monoclinic BeP2 (beryllium diphosphide) in C2/c, #15 by r2SCAN -> cell volume per atom 15.8 Å³/atom
cubic W8Ta7Mg in P-43m, #215, non-spin-polarized by r2SCAN -> cell volume per atom 16.8 Å³/atom
B2 BePd by LDA -> cell volume per atom 10.7 Å³/atom; vs lab value: volume = 11.13 Å³/atom (diffraction)
chalcopyrite lithium aluminum telluride by r2SCAN -> cell volume per atom 30.2 Å³/atom
tetragonal Hf2RbN3 in I4/mmm, #139 by r2SCAN -> cell volume per atom 15.6 Å³/atom
Fe3AlGe in R-3m by r2SCAN -> cell volume per atom 13.7 Å³/atom
tetragonal CrSrHO2 in P4/mmm, #123 by r2SCAN -> cell volume per atom 11.0 Å³/atom
β-magnesium silver antimonide in P4/nmm, #129 by r2SCAN -> cell volume per atom 22.2 Å³/atom; vs lab value: MgAgSb (I-4c2): volume = 22.27 Å³/atom (diffraction)
tetragonal GaPd4La2Ge3 in P-4m2, #115 by r2SCAN -> cell volume per atom 19.4 Å³/atom
V2Ni21B6 in Fm-3m, no spin by r2SCAN -> cell volume per atom 9.5 Å³/atom
monoclinic Ta2Zn2O7 in C2/m, #12, non-spin-polarized by r²SCANh -> cell volume per atom 13.4 Å³/atom
PrNbO4 in C2/c by r²SCAN+rVV10 -> cell volume per atom 13.5 Å³/atom
triclinic KTeS3 in P-1, #2 by r2SCAN -> cell volume per atom 29.9 Å³/atom
monoclinic Ag5YBa2S6 in C2/m, #12 by r2SCAN -> cell volume per atom 23.3 Å³/atom
double perovskite Ba2ScTaO6 in Fm-3m by r²SCAN+rVV10 -> cell volume per atom 13.8 Å³/atom
La2Ru2Sn in P4/mbm by r2SCAN -> cell volume per atom 23.4 Å³/atom